First-principles data

formula  space group  case  method  remark  result  measured
ZrTiNbN3  P3m1  +1.8% shear strain between [11-20] and [0001]  PBEsol  -  near-Fermi-level density of states (DOS, window half-width ≈ 0.2 eV) 0.396 states/eV per atom; strain-induced change in total energy 2.155 meV/atom; shearing stress 3.762 GPa  -
orthorhombic Ta3CN2  Imm2, orthorhombic  Imm2 ordering, 50% unlike pairs  PBE  -  calculated band gap E_g 0.00 eV  -
Si3C  R3m  at 10 GPa  PBEsol  -  near-Fermi-level density of states (DOS, window half-width ≈ 0.2 eV) 0.241 states/eV per atom; avg. Fermi velocity v_F 9.315 10⁵ m/s  -
HfSSe  -  2D slab  r²SCAN  doubtful  ionization potential 6.15 eV  -
Hg2Zn3S4Se  R3m  -  PBEsol  -  cell volume per atom 22.3 Å³/atom  -
trigonal ReMo3S4Te4  P3m1, trigonal  -  vdW-DF-cx  -  calculated band gap E_g 0.00 eV  -
monoclinic GeSi5N8  Pm, monoclinic  -  GLLB-SC  -  calculated lowest direct bandgap 6.203 eV  -
olivine-type LiCoPO4  -  uniaxial strain ε = +1.5% along [010]  PBE  -  maximum local spin moment 2.486 μ_B; strain-induced change in total energy 0.687 meV/atom; σ (uniaxial, tension positive) 1.504 GPa  unstrained LiCoPO4 (olivine, Pnma): ordered moment = 3.35 μB (for Co)
rhombohedral CdHgAsI  R3m, rhombohedral  ε_biax = -1% in the (0001) plane  LDA  -  strain-induced change in total energy 2.315 meV/atom; average in-plane stress (tensile positive) -1.136 GPa  -
tetragonal KLi2BN2  I4/mmm, tetragonal  ε_biax = +1% in the (110) plane  HSE06@PBE  -  calculated band gap E_g 4.74 eV  -
orthorhombic PbCd4Se5  Imm2, orthorhombic  ε_biax = +0.75% in the (010) plane  PET-OMAD-S (machine-learned potential)  -  cell volume per atom 30.1 Å³/atom  -
Ti2Sn  P63/mmc  -1% biaxial strain in the (0001) plane  PBEsol  -  strain-induced change in total energy 4.014 meV/atom; average in-plane stress (tensile positive) -3.377 GPa  -
monoclinic Hf4Si3Ge  P2/m, monoclinic  -  PBEsol  -  near-Fermi-level density of states (DOS, window half-width ≈ 0.2 eV) 0.457 states/eV per atom  -
IrCu5  C2/m  -  SevenNet-0 (machine-learned potential)  without LO-TO splitting  highest Γ-point phonon frequency 247 1/cm  -
AlN  F-43m  -0.75% uniaxial strain along [111]  PBE+D4  -  calculated lowest direct bandgap 4.193 eV  AlN (F-43m): smallest direct gap = 5.93 eV (film, spectroscopic ellipsometry)
hexagonal SiC  P-6m2, hexagonal  -  rev-vdW-DF2  -  lowest zone-center optical phonon frequency (negative if imaginary) 65.49 1/cm  -
MoSSe  -  sheet, +2% biaxial strain in its plane  optB86b-vdW  -  strain-induced change in total energy 10.81 meV/atom; average in-plane stress (tensile positive) 2.833 N/m  -
Pb3Zr2TiO9  Pm  -  WC  -  cell volume per atom 13.9 Å³/atom  -
orthorhombic PtNiGeSi  Pmn21, orthorhombic  -  PET-OMat-S (machine-learned potential)  -  formation energy from the elements -0.44 eV atom⁻¹  -
trigonal PbHgSe2  P3m1, trigonal  -  rev-vdW-DF2  -  cell volume per atom 32.6 Å³/atom  -
Ge3Si2C  I-4m2  -  r²SCAN  -  Hill shear modulus 74.16 GPa; Hill Young's modulus E_H 178.8 GPa; stiffness matrix element C11 203.5 GPa; stiffness matrix element C12 34.10 GPa; stiffness matrix element C13 62.90 GPa; stiffness matrix element C33 185.4 GPa  -
rutile TiO2  P42/mnm, tetragonal  -  rigid-ion Morse (force field)  -  stiffness matrix element C44 134.8 GPa; Poisson's ratio ν_H in the Hill approximation 0.257  C44 = 124.43 GPa (rutile, single crystal, 298 K), Poisson's ratio = 0.28 (296 K, purity 99.6%, sample density 4.01 g/cm3)
rhombohedral Zr2CN  R-3m, rhombohedral  -  PET-OMAD-S (machine-learned potential)  -  cell volume per atom 12.2 Å³/atom  -
MnP-type PtGe  -  -  PBE  -  maximum distance from Pt to its first-shell neighbors 3.033 angstrom  -
Ga4TeSeS2  -  2D slab, in-plane strain: +4%, biaxial  PBEsol  doubtful  ionization potential 6.01 eV  -
cubic Sr2MnMoO6  Fm-3m, cubic  at 4.5 GPa  PBE  doubtful  a-axis length 7.754 angstrom; theoretical density 6.013 g cm⁻³; mean nearest-neighbour distance 2.085 angstrom; Mn-site bond length averaged over the 6 nearest neighbours 1.916 angstrom  Sr2MnMoO6 ((NH4)3FeF6 type, Fm-3m) at ambient pressure: density = 5.516 g/cm³ (X-ray density); Sr2MnMoO6 (rock-salt-ordered double perovskite, Fm-3m) at ambient pressure: a = 8.006 Å
LaAg5  P6/mmm  -  MACE-MPA-0 (machine-learned potential)  -  cell volume per atom 22.0 Å³/atom  -
Bi3SbTe6  -  sheet, -2.4% uniaxial strain along a shortest lattice vector  revPBE+D3(BJ)  -  calculated lowest direct bandgap 1.128 eV  -
monoclinic InB3N4  C2/m, monoclinic  -  vdW-DF2  -  formation energy from the elements -0.72 eV atom⁻¹  -
cubic Cs3AlF6  -  uniaxial strain ε = +1% along [110]  r²SCAN  without LO-TO splitting  highest Γ-point phonon frequency 566 1/cm  -
monoclinic HfCo2PdSi4  Pm, monoclinic  ε_biax = -1.5% in the (010) plane  PBE  -  near-Fermi-level density of states (DOS, window half-width ≈ 0.2 eV) 0.476 states/eV per atom; strain-induced change in total energy 4.562 meV/atom; average in-plane stress (tensile positive) -3.175 GPa  -
orthorhombic Ta3NbO10  Amm2, orthorhombic  ε_biax = -1.6% in the (001) plane  PBE  -  calculated lowest direct bandgap 2.831 eV  -